Calculations on monoclinic C3H5ClN2Se (P2_1/c, monoclinic) with HSE06+D3 (remark: doubtful) yield a hole mass (harmonic mean over directions) of 3.735 m_e. Calculations on orthorhombic Bi3NbO7 (C222_1, orthorhombic) ((010) plane strained biaxially by +1.6%) with r²SCAN yield a lattice constant a of 8.011 Å, a lattice constant b of 10.76 Å, a lattice constant c of 7.736 Å, a density of 8.283 g/cm³, a mean distance to the nearest neighbour of 2.133 Å and a shortest distance from O to its first shell of neighbours of 1.904 Å. With DFT-LDA, we obtain for hexagonal TiS (P-6m2, hexagonal) a volume of 14.0 Å³ per atom. As measured, TiS (R-3m) has a volume of 14.86 Å³/atom (diffraction). Calculations on monoclinic Sr2CoIn2O6 (C2/m, monoclinic) with GGA-PBEsol yield a density of states within about 0.4 eV of the Fermi level of 0.337 states/eV per atom, a spin polarisation near the Fermi level of -70.73 % and a largest spin moment on one atom of 2.555 μB. With PET-OMAD-S (machine-learned potential), we obtain for monoclinic B4NP2As (Pm, monoclinic) (remark: without LO-TO splitting) a highest zone-center phonon of 905 cm⁻¹. Calculations on orthorhombic MgCd2Hg2Se5 (C222_1, orthorhombic) with HSE yield a computed band gap of 1.10 eV. Calculations on rhombohedral CdNbO3 (R-3m, rhombohedral) (in the unit cell of CuNbO3) with GGA-PBEsol (remark: doubtful: a control may not isolate what it is meant to, or may not be quite as described) yield a reflectance at 589 nm of 23.21 %, a refractive index at 589 nm of 2.580, an extinction coefficient at 589 nm of 0.789, a refractive index at 193 nm of 2.312 and an extinction coefficient at 193 nm of 1.957. Calculations on cubic FeZn6 (Fm-3m, cubic) ((111) plane strained biaxially by +2%) with r²SCAN (remark: doubtful) yield a largest spin moment on one atom of 2.218 μB. With HSE, we obtain for monoclinic In3AlP2Sb2 (C2, monoclinic) a computed band gap of 0.70 eV. Calculations on trigonal PbHgS2 (P3m1, trigonal) (in the unit cell of SnHgS2) with DFT-LDA yield a density of states within about 0.2 eV of the Fermi level of 0.134 states/eV per atom. With DFT-LDA, we obtain for trigonal InGa2Al3N6 (P3m1, trigonal) ((0001) plane strained biaxially by -2.25%) a computed smallest direct gap of 1.059 eV. With mBEEF, we obtain for tetragonal HgSnBi (I4mm, tetragonal) (remark: doubtful: it relaxed to a cell whose proportions differ from the given one's by over 8%) a formation energy of 0.15 eV per atom. With HSE03, we obtain for monoclinic Pd8InSn2 (C2/m, monoclinic) a volume of 16.4 Å³ per atom. With r²SCAN, we obtain for tetragonal Ba2CoLiN (P4/mmm, tetragonal) (in the unit cell of Ba2CoAgN) (remark: doubtful) a magnetic moment of 0.00 μB per atom. With MS1, we obtain for rhombohedral NaLi2CrF6 (R-3, rhombohedral) a magnetic moment of 0.30 μB per atom. Calculations on MgAl2O4 spinel (Fd-3m, cubic) (-1.5% uniaxial deformation along [111]) with r²SCAN-L yield a reflectance at 589 nm of 6.946 %, a refractive index at 589 nm of 1.716, an extinction coefficient at 589 nm of 0.000, a refractive index at 193 nm of 1.967 and an extinction coefficient at 193 nm of 0.150. When unstrained MgAl2O4 (spinel, Fd-3m) is measured, the refractive index is 1.718 (at 589 nm). Calculations on MnRh2In (P4/mmm) (+2% biaxial strain in the (001) plane) with LAK yield a density of states within about 0.2 eV of the Fermi level of 0.277 states/eV per atom, a mean Fermi velocity of 6.396 10⁵ m/s, a spin polarisation near the Fermi level of 10.10 % and a largest spin moment on one atom of 4.023 μB. With SevenNet-l3i5 (machine-learned potential), we obtain for rhombohedral Ag2HfWO6 (R3, rhombohedral) (remark: without LO-TO splitting) a highest zone-center phonon of 730 cm⁻¹. Calculations on hexagonal TiMnAs (P-62m, hexagonal) with r²SCAN (remark: doubtful) yield a volume of 15.0 Å³ per atom. With HSE, we obtain for cubic HfPd7 (Fm-3m, cubic) a computed band gap of 0.00 eV. With HSE, we obtain for trigonal K6OSe2 (P-3m1, trigonal) a computed band gap of 2.71 eV. Calculations on tetragonal Li2GeBr4 (I4/mmm, tetragonal) with MS0 yield a volume of 29.1 Å³ per atom. With rev-vdW-DF2, we obtain for monoclinic Mo2ReS4Se2 (Cm, monoclinic) a formation energy of -0.71 eV per atom. With G0W0+BSE, we obtain for monoclinic PbZrSi2O7 (C2, monoclinic) (in the unit cell of CaZrSi2O7) a refractive index at 589 nm with excitons of 1.998. With SevenNet-0 (machine-learned potential), we obtain for tetragonal MgRuCo2C (P4/mmm, tetragonal) an elastic constant C44 of 23.88 GPa, a Poisson's ratio (Hill average) of 0.376, a longitudinal speed of sound in a polycrystal of 5.552 km/s, a transverse speed of sound in a polycrystal of 2.478 km/s and an elastic Debye temperature of 367.9 K. Calculations on monoclinic Ca8Ni3Pt (Pm, monoclinic) with PET-OMat-S (machine-learned potential) (remark: without LO-TO splitting) yield a highest zone-center phonon of 202 cm⁻¹. With HSE, we obtain for In8Pb2AsP3 (Pm) a density of states within about 0.4 eV of the Fermi level of 0.265 states/eV per atom. Calculations on cubic MgErIr4 (F-43m, cubic) with HSE yield a computed band gap of 0.00 eV. Calculations on Rb2Cu2STe (Amm2) (+3% uniaxial strain along [010], other dimensions held) with DD-RSH-CAM yield a computed band gap of 3.48 eV. With MACE-MPA-0 (machine-learned potential), we obtain for TaCoIrAl5 (P2) (Pmm2 order) a volume of 14.3 Å³ per atom. With GGA-PBEsol, we obtain for CaC2-type YC2 (-1% uniaxial deformation along [110]) a density of states within about 0.2 eV of the Fermi level of 0.247 states/eV per atom, a mean Fermi velocity of 9.522 10⁵ m/s, an energy relative to the unstrained cell of 1.288 meV/atom and a uniaxial stress, positive in tension of -2.377 GPa. Calculations on trigonal CdHgSTe (P3m1, trigonal) ((11-20) plane strained biaxially by +1.5%) with r²SCAN yield a lattice constant a of 4.437 Å, a lattice constant c of 7.344 Å, a density of 6.368 g/cm³, a mean distance to the nearest neighbour of 2.650 Å, a shortest distance from Hg to its first shell of neighbours of 2.584 Å and a longest distance from Hg to its first shell of neighbours of 2.803 Å.